DFT results

Crystal  Space group  System  Theory  Remark  Result  lab value
Ge3N4  I-43d  neutral N vacancy, 28-atom cell, Ge-rich  PET-OMat-S (machine-learned potential)  -  formation energy 2.10 eV  -
Sn2GeC  P-4m2  -  DFT-PBE  -  density of electronic states g(E) within roughly 0.4 eV on either side of the Fermi level 0.197 states/eV per atom; highest Γ-point phonon frequency of the simulation cell 451.1 cm-1; ΔE_mix vs. F-43m SnGe and F-43m SnC 232.4 meV/atom  -
NaGaSi2O6  C2/c  -  PBEsol+D3  -  calculated widest band gap in the vicinity of the Fermi level 3.960 eV; calculated energy gap between occupied and unoccupied states 3.960 eV  -
Cu2Al3  I4/mmm  (101) slab, 5.4 Å film  DFT (LDA)  doubtful: it includes the strain energy of another functional's geometry  surface energy per unit area 1.41 J m-2  -
HfSn3Se8  -  sheet  HSE06@PBE  -  electron affinity (EA) 5.56 eV  -
ScAu3  P6_3/mmc  neutral native Au interstitial, 24-atom cell, Sc-rich  DFT-PBE  -  formation energy 2.90 eV  -
MgZr  R-3m  (11-20) surface, 10.6 Å film  DFT-PBEsol  -  workfunction 3.48 eV  -
GeSb2SeTe3  R3m  -  DFT (LDA)  -  elastic modulus C33 61.41 GPa; elastic modulus C44 41.09 GPa  -
GeSi5  Imm2  (100) slab, 3.9 Å film, hydrogen-capped  DFT-PBEsol  -  E_vac − E_VBM 5.04 eV  -
ordered Cd0.5Zn0.5Se  P3m1  -  r2SCAN+D4  -  calculated band gap 1.41 eV  Cd0.5Zn0.5Se (alloy, F-43m): band gap 2.1 eV (experimental value quoted from Adachi's 2009 compilation)
LaLuO3  P21/m  (010) surface, 7.5 Å film  DFT (r2SCAN)  doubtful: the cells may differ in a second way, such as a distortion that only some of them made, so their differences needn't come from the stated change  calculated lowest direct bandgap 3.538 eV  LaLuO3 (Pnma): optical gap 5.6 eV (at an unstated temperature, on a single crystal)
Mg2CdSe2S  Cmc2_1  -  MACE-MPA-0 (machine-learned potential)  -  K_0 47 GPa  -
ordered AlAs0.5Sb0.5  R3m  (11-20) slab, 10.5 Å film  hybrid DFT (HSE06)  -  E_vac − E_VBM 5.40 eV  -
CuIrO3  R-3c  -  SevenNet-0 (machine-learned potential)  -  Voigt–Reuss–Hill shear modulus 36.19 GPa; E_VRH 102.9 GPa; elastic modulus C11 312.5 GPa; elastic modulus C12 248.8 GPa; elastic modulus C13 190.4 GPa; elastic modulus C33 210.8 GPa  -
B2 NiAl  Pm-3m  (110) surface, 6.1 Å film  DFT-PBE  -  density of electronic states g(E) within roughly 0.2 eV on either side of the Fermi level 0.507 states/eV per atom  -
BN  P-6m2  -  rVV10  -  ΔH_f -1.33 eV/atom  BN (hexagonal, P63/mmc): formation enthalpy -254.4 kJ/mol (298 K)
CaAl2Si2  P-3m1  (11-20) slab, 8.3 Å film  DFT (LDA)  -  calculated band gap 0.40 eV  bulk CaAl2Si2 (CaAl2Si2 type, P-3m1): band gap 0 eV (a metal, no gap)
FeIr3  Pm-3m  (111) slab, 6.5 Å film  PET-MAD-S 1.6 (machine-learned potential)  -  surface energy per unit area 2.65 J m-2  -
SnBiSbTe4  -  neutral antisite Bi on the Sb sublattice in a sheet, 28-atom cell  HSE03  doubtful  electron affinity (EA) 4.25 eV  -
Sr2CuO3  Immm  (010) surface, 6.0 Å film  DFT-PBE  -  workfunction 3.48 eV  -
ordered Ga0.5Al0.5  R-3m  (10-10) slab, 8.4 Å film  DFT-PBE  -  workfunction 4.04 eV  -
ordered SnS0.5Se1.5  P2_1/m  -  r2SCAN+D3(BJ)  -  volume per atom 25.5 Å^3/atom  -
ZnSnO3  C2/m  -  DFT (r2SCAN)  -  volume per atom 13.1 Å^3/atom  -
Ti2HfCN2  Imm2  (010) slab, 6.5 Å film  DFT-PBEsol  -  mean nearest-neighbor separation 2.100 Å; vertical distance between the film's topmost and bottommost nuclei 4.429 Å; minimum atomic pair distance r_min 2.033 Å  -
W3Ge2Si4  C2/m  (010) slab, 6.9 Å film  DFT-PBEsol  -  workfunction 4.41 eV  -
In3P2As  P3m1  (11-20) slab, 8.4 Å film  DFT (r2SCAN)  -  surface energy per unit area 0.64 J m-2  -
Sn2PbSi  Pmm2  In substitutional on Sn (next to 2 Pb and 2 Sn), 6.25% In  DFT-PBE  -  a-axis length 4.482 Å; b 4.577 Å; c-axis length 6.576 Å; avg. dopant–NN distance (4 neighbors) 2.865 Å; change in cell volume per atom -0.247 %  -
Cs3CuO  P63/mmc  N substituting for O, 1 in 6  DFT-PBEsol  doubtful  total spin moment per cell 1 μB; largest local magnetic moment (spin contribution) 0.904 μB  -
fcc Pt  -  (001) slab, 11.7 Å film  DFT-PBEsol  -  workfunction 5.80 eV  Pt (Fm-3m): work function 5.7 eV (approximate value)
Ca2Ni6P5  I4/mmm  -  PET-OMat-S (machine-learned potential)  -  elastic modulus C44 79.14 GPa; Hill-averaged Poisson ratio 0.269  -
Ta3Nb2C5  R-3m  B substituting for C (next to 6 Nb), 20% B  DFT-PBE  -  density of electronic states g(E) within roughly 0.4 eV on either side of the Fermi level 0.323 states/eV per atom  -
bulk Janus 3R-MoSSe  -  -  SCAN  -  calculated band gap 0.78 eV  MoSSe (Janus 1H monolayer, P3m1): optical gap 1.75 eV (monolayer, 77 K, photoluminescence)